DFT results

- Fe11LiO17 (Cm, No. 8): r2SCAN meta-GGA largest atomic spin magnetic moment 4.080 μB
- MoO8V3 (Cm, No. 8): DFT-LDA N(E) within ~0.4 eV of EF 0.419 states/eV per atom
- ordered Ge1.5Si0.5C (P3m1, No. 156), pressure: 2 GPa: rVV10 volumetric change -3.255 %
- NbO6Sr2Ti (P4/mmm, No. 123): MACE-MPA-0 (machine-learned potential) lowest optical-branch frequency at the BZ center (negative for an imaginary mode) 72.71 cm-1
- silica (Ima2, No. 46), under biaxial strain of +0.8% in the (001) plane: WC calculated Eg 5.78 eV [experimental value: unstrained SiO2 (amorphous, fused silica): band gap = 8.9 eV]
- melilite-type Ca2CoO7Si2: PBE+U net magnetic moment μ 0.00 μ_B/atom
- ordered Hg0.5Mg0.5Se (P6_3mc, No. 186): r2SCAN meta-GGA (remark: doubtful) calculated Eg 0.64 eV
- orthorhombic Ni3Sb, ε_[001] = +1%, uniaxial: DFT (PBE) calculated Eg 0.00 eV
- NbTa2W3 (Cmmm, No. 65), under biaxial strain of -2% in the (001) plane: r2SCAN meta-GGA longest Ta bond length in the first coordination shell 2.809 Å, perpendicular strain ε⊥ along the (001) normal 2.542 %
- Ag6InZn (P4/mmm, No. 123), ε_[100] = -0.8%, uniaxial: DFT (PBE) N(E) within ~0.2 eV of EF 0.297 states/eV per atom, strain energy per atom 0.185 meV per atom, tension-positive uniaxial stress -0.343 GPa
- Fe3La4O10 (I4/mmm, No. 139): r2SCAN meta-GGA (remark: doubtful: it includes the strain energy of another functional's geometry) formation energy -2.82 eV per atom
- half-Heusler HfNiSi: DFT (PBEsol) formation energy -0.86 eV per atom
- KSbN2O8 (R-3), +3% biaxial strain in the (0001) plane, other dimensions held: DFT (PBE) nearest-neighbor distance averaged over all atoms 1.566 Å, shortest N–neighbor distance in the first coordination shell 1.241 Å, longest N bond length in the first coordination shell 1.241 Å
- Sn2ZnO3 (Cmm2): PBE0@PBE calculated Eg 1.74 eV
- AlAsGa3N2P (Cm, No. 8), under biaxial strain of +1.5% in the (010) plane: vdW-DF-cx N(E) within ~0.2 eV of EF 0.099 states/eV per atom
- α-boron (R-3m, No. 166): PET-MAD-S 1.6 (machine-learned potential) atomic volume 7.1 Å³/atom [experimental value: volume = 7.32 Å³/atom (diffraction)]